Computed values

Mo4Ag [No. 69]
functional: EAM (force field)
volume: 16 Å³/atom

CrVO4 [P-421m]
functional: GGA-PBE
net moment: 0.5 μB/atom

Ba2CaTi3O9 [P4/mmm]
functional: LDA
calculated band gap: 1.7 eV

ordered SrHf0.5Ti0.5O3 [No. 38]
functional: GGA-PBEsol
mean electron mass: 2.26 m_e

ferrous aluminate spinel, +2% axial strain along [110] at fixed cross-section
functional: MACE-MPA-0 (machine-learned potential)
energy relative to the unstrained cell: 3.684 meV/atom
uniaxial stress, positive in tension: 5.794 GPa

In4CdAs4S [No. 160], constrained to the Y4CdAs4S lattice
functional: GGA-PBE
calculated band gap: 0.0 eV

Tl3ClBr2 [No. 187]
functional: GGA-PBE
calculated smallest direct gap: 2.128 eV

TaNb2N3 [No. 187]
functional: LDA
volume: 10 Å³/atom

BaTiO2S [No. 6], ε_[010] = -2.4%, uniaxial
functional: GGA-PBEsol
remark: doubtful
mean electron mass: 1.09 m_e

hexagonal close-packed lutecium, at 2 GPa
functional: GGA-PBEsol
volume: 27 Å³/atom
measured: Lu (P63/mmc) at ambient pressure: volume 29.50 Å³/atom (diffraction)

HfTaFe4 [No. 186]
functional: LAK
density of states within about 0.4 eV of the Fermi level: 0.567 states/eV per atom
spin polarisation near the Fermi level: 16.58 %
largest spin moment on one atom: 2.620 μB

titanium [No. 229]
functional: revPBE
remark: doubtful: the cell is unstable against strain in DFT
elastic constant C11: 88.04 GPa
elastic constant C12: 110.1 GPa
elastic constant C44: 42.39 GPa

BiCuSeO [No. 129], +1.6% axial strain along [100] at fixed cross-section
functional: AM05
remark: doubtful: the gap is so narrow that the bands may be crossed or inverted
calculated band gap: 0.1 eV
measured: unstrained BiCuSeO (tetragonal ZrSiCuAs-type, P4/nmm): band gap 0.84 eV (powder, UV-Vis-NIR diffuse reflectance)

Au5HCl4 [No. 139]
functional: rVV10
remark: without LO-TO splitting
top optical phonon: 211 cm-1

HfZrSi4 [Pmma], +0.5% biaxial strain in the (010) plane
functional: GGA-PBE
density of states within about 0.4 eV of the Fermi level: 0.254 states/eV per atom
energy relative to the unstrained cell: 0.613 meV/atom
mean in-plane stress, positive in tension: 1.198 GPa

rock-salt CaS [Fm-3m], +0.75% biaxial strain in the (001) plane
functional: GGA-PBE
remark: without LO-TO splitting
top optical phonon: 221 cm-1
measured: unstrained CaS (Fm-3m): highest zone-centre phonon 229 cm⁻¹ (single crystal, infrared reflection)

RhCu2 [No. 164]
functional: r2SCAN+rVV10
density of states within about 0.2 eV of the Fermi level: 0.758 states/eV per atom
mean Fermi velocity: 4.093 10⁵ m/s

YSc [No. 187], under biaxial strain of -2.4% in the (0001) plane
functional: GGA-PBE
remark: without LO-TO splitting
top optical phonon: 177 cm-1

ordered SnS1.5Se0.5 [No. 8], at 6 GPa
functional: r2SCAN+rVV10
volume: 21 Å³/atom

MgGeO2 [Cmc21]
functional: HSE06@PBE
calculated band gap: 2.7 eV

niobium(IV) selenide, sheet, biaxially strained in plane by -1.2%
functional: GFN1-xTB (tight binding)
remark: without LO-TO splitting
top optical phonon: 274 cm-1

O3-type sodium cobalt oxide, at 15 GPa
functional: GGA-PBE
remark: without LO-TO splitting
top optical phonon: 609 cm-1
measured: NaCoO2 (R-3m) at ambient pressure: highest zone-centre phonon 586 cm⁻¹ (powder, Raman scattering)

NbNi9Al2 [No. 123], ε_[100] = +0.75%, uniaxial
functional: GGA-PBEsol
calculated band gap: 0.0 eV

ditantalum pentoxide [No. 65], ε_[001] = +1.5%, uniaxial
functional: PET-OMat-S+D3(BJ) (machine-learned potential)
energy relative to the unstrained cell: 6.596 meV/atom
uniaxial stress, positive in tension: 9.897 GPa